DFT results

zinc silicate [#121] by rSCAN → electron effective mass m* 0.37 mₑ
BeMg2Te4Zn [#111] by r²SCAN (remark: doubtful) → electron effective mass m* 0.22 mₑ
AlLa2Rh2Si [#99] by HISS → softest optical mode frequency at q = 0 (negative if unstable) 98.68 cm^-1
AsIn4Sb3 [#156] by r²SCAN → E_f -0.3 eV atom⁻¹
O4SbY [#88] by HISS → softest optical mode frequency at q = 0 (negative if unstable) 106.2 cm^-1
monoclinic HfO2 [P21/c] by GGA-PBEsol → bulk modulus 203 GPa [measured: bulk modulus = 195 GPa (X-ray diffraction under pressure)]
CaYAg2Ge2 [P-3m1] by GGA-PBEsol → average DOS within approximately ±0.2 eV of the Fermi level 0.432 states/eV per atom, polycrystalline shear modulus in the Voigt-Reuss-Hill approximation 41.30 GPa, Young's modulus (Voigt–Reuss–Hill average) 102.7 GPa, elastic modulus C11 157.8 GPa, elastic modulus C12 50.32 GPa, elastic modulus C13 39.72 GPa
InBiO4 [P2/c] by r²SCAN → shortest center-to-vertex distance in the Bi coordination polyhedron 2.047 Å, distance from bismuth to the furthest atom in its first coordination sphere 2.176 Å
ClIO2Tl2 [#25], +3.6% (001) biaxial strain by PBEsol+D3 → average DOS within approximately ±0.2 eV of the Fermi level 0.150 states/eV per atom
titanium aluminide [#63] by DFT-LDA → volume per atom 16 Å^3/atom
NbVAu2 [P4/mmm] by PBEsol+SOC → average DOS within approximately ±0.4 eV of the Fermi level 1.087 states/eV per atom
NaRuF6 [R-3], +1% biaxial strain in the (0001) plane, other dimensions held by DFT-LDA → maximum local spin moment 2.029 μ_B
tungsten phosphide [#187] by rSCAN → theoretical band gap 0.0 eV [measured: WP (Pnma): band gap = 0 eV (a metal, no gap)]
GeMn2Pt [#123] by r²SCAN → lattice parameter a 3.927 Å, c-axis lattice parameter 3.864 Å, calculated density 10.52 g/cm3, average nearest-neighbor distance 2.755 Å, shortest center-to-vertex distance in the Mn coordination polyhedron 2.755 Å, distance from manganese to the furthest atom in its first coordination sphere 2.777 Å
Ta2NbV3Mn6 [Cmmm] by r²SCAN → distance from vanadium to the furthest atom in its first coordination sphere 2.520 Å
In2STe [#1] by r2SCAN+D3(BJ) → ω_max(Γ) of the simulation cell 265.8 cm^-1